| Crystal | Space group | System | observed | Method | Remark | Result |
|---|---|---|---|---|---|---|
| W-Ru-Co compound W2Ru7Co | P3m1 | - | - | r²SCAN | doubtful | atomic volume 13.8 A^3/atom |
| In1 Sb1 Te1 Zn1 | R3m | on the lattice of ZnInAsTe | - | optPBE-vdW | - | theoretical band gap E_g 0.29 eV |
| rubidium potassium copper arsenide RbK2Cu3As2 | R-3m | - | - | r²SCAN | - | C13 19.85 GPa; C33 49.47 GPa; C44 18.60 GPa; ν (Hill average) 0.278; polycrystalline longitudinal elastic wave velocity v_l 3.316 km s⁻¹; v_t (polycrystal) 1.838 km s⁻¹ |
| C4H12I4N2 | P-1 | at 3 GPa | C4H12I4N2 (P-1) at ambient pressure: volume 14.74 Å³/atom (295 K, diffraction) | rVV10 | - | atomic volume 12.5 A^3/atom |
| WIn2OF5 | I4mm | - | - | r²SCAN | - | atomic volume 18.5 A^3/atom |
| Zr-Ta-In compound Zr3Ta3In2 | I4mm | - | - | GGA-PBEsol | - | C33 149.8 GPa; C44 76.23 GPa; ν (Hill average) 0.316; polycrystalline longitudinal elastic wave velocity v_l 4.303 km s⁻¹; v_t (polycrystal) 2.232 km s⁻¹; Debye temperature Θ_D from the average sound velocity 274.1 K |
| Li2BeSn | F-43m | - | - | r²SCAN | - | theoretical direct gap E_g,dir 0.990 eV |
| Pt-Al compound Pt7Al | Fm-3m | at 6 GPa | - | HSE | doubtful | density of states within about 0.2 eV of the Fermi energy 0.842 states/eV per atom |
| gold silicide AuSi | P6_3/mmc | - | - | optB88-vdW | - | density of states within about 0.2 eV of the Fermi energy 0.374 states/eV per atom; average Fermi velocity 8.985 10⁵ m/s; modulus of rigidity (Hill average) 15.12 GPa; E_VRH 43.17 GPa; C11 125.5 GPa; C12 88.69 GPa |
| Cu2 Mg1 S4 Si1 | Pmn2_1 | - | band gap 3.2 eV (powder, UV/Vis/NIR diffuse reflectance) | r2SCAN0 | - | theoretical direct gap E_g,dir 4.077 eV |
| Al1 In6 N5 Sb2 | R3m | - | - | GGA-PBEsol | - | theoretical band gap E_g 0.00 eV |
| tantalum niobium chromium carbide Ta3Nb2CrC6 | P3m1 | - | - | GGA-PBEsol | - | magnetic moment per atom 0.13 μ_B/atom |